First-principles data

Within r2SCAN meta-GGA, a substitutional zirconium impurity at the titanium site (ZrTi) in TiWCN in #156 (with 11.1% zirconium) is found to have an electronic density of states near the Fermi level (within about 0.4 eV) of 0.297 states/eV per atom, a spin polarization around the Fermi energy of -10.82 % and a largest on-site spin moment of 0.692 μB.
A neutral selenium-on-sulfur antisite defect (SeS) in Pt3SSe5 in #156 (36-site supercell, all Δμ = 0 relative to the elemental phases) was studied in PET-OMat-S (machine-learned potential) (remark: doubtful: it includes the strain energy of another functional's geometry), where its formation enthalpy equals -0.02 eV.
FeB-type TiSi(100) surface in #62 (6.5 Å thin film) was studied in DFT (PBE) (remark: doubtful: it includes the strain energy of another functional's geometry), where its surface energy σ equals 2.34 J m-2.
Within HSE06@PBE, a sheet of 2H-SnS2 in #164 (number of layers: 1) is found to have a theoretical smallest direct gap of 2.665 eV. When bulk SnS2 (P-3m1) is measured, the smallest direct gap is 2.88 eV (optical measurement).
Within EAM (force field), NiCu9 in #187 is found to have a B0 of 141 GPa.
Ga4Sb3As in #215 was studied in DFT (PBE), where its electronic density of states near the Fermi level (within about 0.4 eV) equals 0.045 states/eV per atom, its maximum zone-centre vibrational frequency of the computational cell equals 220.1 cm-1 and its energy relative to the composition-weighted average of GaSb and GaAs in their F-43m forms equals 21.00 meV atom⁻¹.
fcc Ru(001) surface (9.4 Å thin film) was studied in DFT (PBE), where its vacuum work function equals 4.85 eV. In the lab, Ru (P63/mmc) shows a work function of 5.52 eV ((001) face).
Within r²SCAN+D3(BJ), Sn substituting for Al (next to 2 As and 2 P) in Al4PAs3 in Amm2 (1 in 32) (remark: doubtful) is found to have a substitution energy of 2.07 eV.
L12 NiAu3(111) surface in #221 (4.6 Å thin film) was studied in DFT (PBEsol), where its ⟨dNN⟩ equals 2.651 Å, its slab thickness d between the centres of the outermost atoms equals 2.455 Å and its minimum nearest-neighbour distance equals 2.651 Å.
Within DFT (PBE), a neutral arsenic vacancy (VAs) (next to 3 Al and 1 In) in Al3InPAs3 in #38 (supercell of 32 atoms) (remark: doubtful: the moment doesn't fit the electron count, so bands are partly filled on this k-mesh) is found to have a total magnetic moment per cell of 0.888 μB and a largest on-site spin moment of 0.058 μB.
Within DFT (PBE), a (110) film of CoNiAl2 (ca. 10 Å thick, outermost aluminum exchanged for indium) is found to have a theoretical bandgap of 0.00 eV.
Within DFT (PBEsol), a (10-11) film of BaCd2Sb2 (approximately 7 Å thick, indexed in the ordered unit cell, with Sr on the outermost Ba sites) is found to have a theoretical bandgap of 0.64 eV.
SrCa3O4 in #166 was studied in rigid-ion Morse (force field), where its volume equals 14.4 Å3/atom.
In4AlAs5 in #82 was studied in DFT (PBE), where its ΔEf equals -0.29 eV atom⁻¹.
Within DFT (PBEsol), the (11-20) surface of AgRu in P-6m2 (6.7 Å film) is found to have a ⟨dNN⟩ of 2.538 Å, a slab thickness d between the centres of the outermost atoms of 5.735 Å and a minimum nearest-neighbour distance of 2.373 Å.
Within PET-MAD-S 1.6 (machine-learned potential), a neutral selenium-on-tellurium antisite defect (SeTe) in a sheet of Ga2TeSe (36-site supercell, all Δμ = 0 relative to the elemental phases) is found to have a formation enthalpy of -0.60 eV.